GGA-PBEsol gives Fe2TiO4 in Imma a rigidity modulus μ of the isotropic aggregate of 44.3 GPa, a polycrystalline Young's modulus E of 123 GPa and a polycrystalline Poisson's ratio ν of 0.384.
r²SCAN with independent particles and HSE06's gap, where absorption reaches 1 per μm predicts that La3CuO2S3 in Pnma (r²SCAN-relaxed geometry) has a calculated Eg,opt of 2.20 eV.
revPBE gives ScCu2 in I4/mmm a formation energy per atom of -0.26 eV/atom.
Experiment gives AgInS2 (I-42d) a volume of 24.16 Å³/atom (diffraction). optB88-vdW gives chalcopyrite AgInS2 in I-42d a volume per atom of 25.1 Å³/atom.
rVV10 predicts that higher manganese silicide Mn15Si26 has a formation energy per atom of -0.30 eV/atom.
When CuFe2S3 (Pnma) is measured, the bulk modulus is 55.3 GPa (cubanite, single crystal, isothermal, pressure derivative assumed 4, static compression). PBEsol, Reuss's bound, as under hydrostatic pressure predicts that orthorhombic CuFe2S3 (remark: it relaxed far from the starting structure) has a bulk modulus K of 61 GPa.
Measurements on Ni3P (I-4) find a volume of 10.98 Å³/atom (diffraction). r²SCAN gives Ni3P in I-4 a volume per atom of 10.7 Å³/atom.
Experiment gives ZnSnAs2 (I-42d) a volume of 25.04 Å³/atom (diffraction). r²SCAN gives chalcopyrite ZnSnAs2 a volume per atom of 25.3 Å³/atom.
Experiment gives Sr3Ga3TaSi2O14 (P321) a static permittivity of 17.9 (Ca3Ga2Ge4O14 type, single crystal, along c). GGA-PBE gives langasite-type Sr3Ga3TaSi2O14 a static dielectric constant of 15.2.
Experiment gives NbAu2 (P6/mmm) a = 4.61, c = 2.72 Å (diffraction). OFR2 predicts that NbAu2 in P6/mmm has a cell length a of 4.636 Å and a cell parameter along the c axis of 2.733 Å.
When Ba2YCu3O7 (Pmmm) is measured, the bulk modulus is 125 GPa (adiabatic; optimal oxygen content, O7-δ). r²SCAN+D4 gives Ba2YCu3O7 in Pmmm a bulk modulus K of 130 GPa.
In experiments on CuHg(SeO3)2 (P21/c), the volume is 14.51 Å³/atom (293 K, diffraction). vdW-DF-cx gives CuHg(SeO3)2 in P21/c a volume per atom of 14.6 Å³/atom.
r²SCAN+D4 predicts that KYbW2O8 in C2/c (remark: without LO-TO splitting) has a highest Γ-point phonon frequency of 939 cm^-1.
r²SCAN+rVV10 predicts that Ba3V4O13 in C2/c has a formation energy per atom of -2.98 eV/atom.
Experiment gives TlBr (Pm-3m) a shear modulus of 8.9 GPa, a Young's modulus of 24 GPa, a Poisson's ratio of 0.33, a C11 of 37.8 GPa (cubic, single crystal, 293 K) and a C12 of 14.58 GPa (cubic, single crystal, 298 K). revPBE gives CsCl-type TlBr a rigidity modulus μ of the isotropic aggregate of 4.69 GPa, a polycrystalline Young's modulus E of 12.7 GPa, a polycrystalline Poisson's ratio ν of 0.353, a second-order elastic constant C11 of 30.1 GPa, a second-order elastic constant C12 of 6.6 GPa and a second-order elastic constant C13 of 6.6 GPa.
As measured, TiCoSb (F-43m) has a = 5.882 Å (half-Heusler, MgAgAs type, ceramic, 300 K, X-ray powder diffraction with Ge standard). vdW-DF-cx gives half-Heusler TiCoSb in F-43m a cell length a of 5.829 Å.
As measured, KCN (Fm-3m) has a formation enthalpy of -113 kJ/mol, or -0.3904 eV/atom (298 K). HSE predicts that KCN in Pmmn has a formation energy per atom of -0.28 eV/atom.
In the lab, NbPt3 (P21/m) shows b = 5.537 Å (on the paper's own axes). r²SCANh gives NbPt3 in P21/m a cell length a of 4.879 Å, a length of lattice vector b of 5.554 Å, a cell parameter along the c axis of 9.320 Å and a lattice parameter β of 100.71 degrees.
Experimentally, ScRh (Pm-3m) has a formation enthalpy of -189 kJ/mol. revTPSS predicts that B2 ScRh in Pm-3m has a formation energy per atom of -0.98 eV/atom.
When CuCrO2 (R-3m) is measured, the C33 is 470 GPa (experimental value quoted from Aktas et al.). rev-vdW-DF2 gives CuCrO2 in R-3m a second-order elastic constant C33 of 469 GPa, a second-order elastic constant C44 of 32.1 GPa and a second-order elastic constant C66 of 59.0 GPa.
When IrSi3 (P63mc) is measured, the volume is 13.57 Å³/atom (diffraction). LDA gives IrSi3 in P63mc a volume per atom of 15.1 Å³/atom.
Experimentally, CuI (F-43m) has a = 6.043 Å (sphalerite, 298 K). HSE predicts that gamma-CuI in F-43m has a cell length a of 6.095 Å.
When TiS2 (P-3m1) is measured, the formation enthalpy is -407.1 kJ/mol (A (low-temperature solid), 298 K). r²SCAN+D4 predicts that 1T-TiS2 has a formation energy per atom of -1.52 eV/atom.
BLYP predicts that TmFeO3 in Pnma has a formation energy per atom of -2.56 eV/atom.
LC-ωPBE predicts that Ag2MoI4O14 in C2/c (r²SCAN-relaxed geometry) has a calculated bandgap energy of 8.42 eV.
Measurements on BaO2 (I4/mmm) find a refractive index of 1.775 (at 589 nm, middle principal value). HSEsol predicts that tetragonal BaO2 in I4/mmm (remark: of the electrons alone, at long wavelengths) has a n of 1.82 and a Δn of 0.0739.
LDA gives terbium iron garnet (Tb3Fe5O12) a second-order elastic constant C33 of 275 GPa, a second-order elastic constant C44 of 71.3 GPa and a second-order elastic constant C66 of 71.3 GPa.
r²SCANh gives tetragonal MgF2 an ω_max(Γ) with LO-TO splitting of 630 cm^-1.
In experiments on Pb2Nb2O3(SeO3)4 (monoclinic), the band gap is 3.15 eV. BEEF-vdW gives Pb2Nb2O3(SeO3)4 in C2/c a calculated bandgap energy of 2.91 eV.
r²SCANh gives yellow InCl (geometry from r2SCAN plus rVV10 nonlocal correlation) a calculated bandgap energy of 2.73 eV.
vdW-DF-cx gives Pr3Ga3Ge2O10S3 in P-62c a formation energy per atom of -2.21 eV/atom.
r²SCAN+D4 gives pyrite-type NiS2 in Pa-3 (remark: in its own antiferromagnetic order) a magnetic moment per atom of 0.00 μB per atom.